crystal	space group	system	expt.	theory	remark	result
As4 Nb2 P3 Sb1 Ta2	#8	-1.5% (010) biaxial strain, out-of-plane dimension fixed	-	DFT (PBEsol)	-	energy relative to the unstrained cell 10.32 meV/atom; mean in-plane stress, positive in tension -6.341 GPa
TaMoSeTe3	-	sheet, +1% uniaxial strain in its plane, at right angles to a shortest lattice vector	-	rev-vdW-DF2	-	density of states within about 0.2 eV of the Fermi level 0.763 states/eV per atom; energy relative to the unstrained cell 0.855 meV/atom; uniaxial stress, positive in tension 0.754 N/m
N5 Nb2 Ta2 Zr1	#166	-	-	vdW-DF-cx	-	density of states within about 0.2 eV of the Fermi level 0.424 states/eV per atom
TaMoC2	P4/mmm	-	-	PET-OMat-S (machine-learned potential)	without LO-TO splitting	highest zone-center phonon 563 cm-1
rock-salt PbSe	Fm-3m	at 0.5 GPa	PbSe (Fm-3m) at ambient pressure: volume 28.45 Å³/atom (120 K, diffraction)	SevenNet-0 (machine-learned potential)	-	volume 29.8 Å³/atom
Ba1 Sb2	#12	-	-	DFT (PBE)	-	mean Fermi velocity 6.141 10⁵ m/s; energy relative to the P21/m structure 61.70 meV/atom
Al2 N1 P1	#156	-	-	DFT-LDA	-	density of states within about 0.4 eV of the Fermi level 0.163 states/eV per atom
hexagonal nickel sulphide	-	-1% uniaxial strain parallel to [1-100]	unstrained NiS (hexagonal NiAs-type, low-temperature phase, P63/mmc): band gap 0.15 eV (single crystal, optical reflectivity)	DFT (PBEsol)	-	calculated band gap 0.00 eV
In2GaAlO6	R3	-	-	DFT (PBEsol)	without LO-TO splitting	highest zone-center phonon 645 cm-1
Al1 Ga1 O6 Sc2	#187	-	-	HSE06 hybrid DFT	-	calculated band gap 5.00 eV
In4 N5 Y1	#87	+0.75% (001) biaxial strain	-	PET-MAD-S 1.6 (machine-learned potential)	-	energy relative to the unstrained cell 1.286 meV/atom; mean in-plane stress, positive in tension 2.095 GPa
ScBN2	P4/mmm	-	-	MACE-MPA-0 (machine-learned potential)	-	formation energy 0.00 eV/atom
Fe4 Ni3	#71	-2.4% (001) biaxial strain	-	SevenNet-l3i5 (machine-learned potential)	-	volume 11.1 Å³/atom
Heusler TiCo2Sn	Fm-3m	-	ordered moment 1.03 μB (for Co, Moment per Co)	DFT-LDA	-	mean Fermi velocity 2.009 10⁵ m/s; largest spin moment on one atom 0.869 μB
In2Al3B3N8	Pm	-	-	r2SCAN meta-GGA	-	calculated smallest direct gap 2.382 eV
Mo1 N2 Nb1	#156	using the HfMoN2 cell parameters	-	DFT (PBEsol)	-	density of states within about 0.4 eV of the Fermi level 0.418 states/eV per atom
cubic lanthanum aluminum oxide	#221	+1% uniaxial strain parallel to [001]	unstrained LaAlO3 (R-3c): band gap 5.6 eV (single crystal, optical measurement)	HSE06@PBE	-	calculated smallest direct gap 5.205 eV
Mg3MnO4	C2/m	-	-	r2SCAN meta-GGA	-	magnetic moment 0.00 μB/atom
half-Heusler ZrPtGe	-	using the TiPtGe cell parameters	-	DFT (PBE)	-	mean distance to the nearest neighbour 2.593 Å; mean distance from the Zr site to its 4 nearest neighbours 2.593 Å
O6 Pb2 Ti1 Zr1	#123	-	-	DFT (PBE)	doubtful	electron effective mass 0.81 m_e
C3 Ge4 Si4 Sn3	#160	-	-	r2SCAN+rVV10	-	calculated band gap 0.00 eV
Al1 Ga1 N1 Sb1	#156	-	-	DFT (PBE)	-	density of states at the Fermi level 0.398 states/eV per atom
wurtzite InN	P63mc	+1.5% uniaxial strain along [1-100]	InN (F-43m): highest zone-centre phonon 457 cm⁻¹ (film, Raman scattering)	vdW-DF-cx	without LO-TO splitting	highest zone-center phonon 552 cm-1
3R-MoS2	R3m	-0.75% biaxial strain in the (0001) plane	-	DFT-LDA	-	energy relative to the unstrained cell 1.810 meV/atom; mean in-plane stress, positive in tension -2.302 GPa
P-aurous bromide	-	-2% uniaxial strain parallel to [100]	-	DFT-LDA	-	calculated band gap 1.33 eV
Ge1 Se2 Sn1	#31	-0.8% (010) biaxial strain	-	rev-vdW-DF2	-	longest distance from Ge to its first shell of neighbours 2.631 Å; strain normal to the (010) plane 0.362 %
nickel hexathiohypodiphosphate (NiPS3)	#12	[100], [010] shear strain component = +6.75%	-	DFT-LDA	-	magnetic moment 0.00 μB/atom
Al3 Ga1 In2 N6	#157	ordered, space group P31m, 67% unlike pairs	-	HSE06 hybrid DFT	-	calculated band gap 2.61 eV
Ag3 Cu3 In2	#25	[100] axis strained by +2%, remaining dimensions unchanged	-	DFT (PBEsol)	-	mean distance to the nearest neighbour 2.669 Å; shortest distance from Ag to its first shell of neighbours 2.619 Å; longest distance from Ag to its first shell of neighbours 3.313 Å
Au1 Sc1 Te2	#123	-	-	DFT (PBE)	-	formation energy -0.44 eV/atom
N2 Ta1 W1	#25	-3% (100) biaxial strain	-	PET-OMat-S (machine-learned potential)	-	energy relative to the unstrained cell 41.64 meV/atom; mean in-plane stress, positive in tension -21.67 GPa
Na2 O3 Pt1	#70	-3% (001) biaxial strain, out-of-plane dimension fixed	-	DFT (PBE)	-	mean distance to the nearest neighbour 2.126 Å; shortest distance from O to its first shell of neighbours 2.054 Å; longest distance from O to its first shell of neighbours 2.352 Å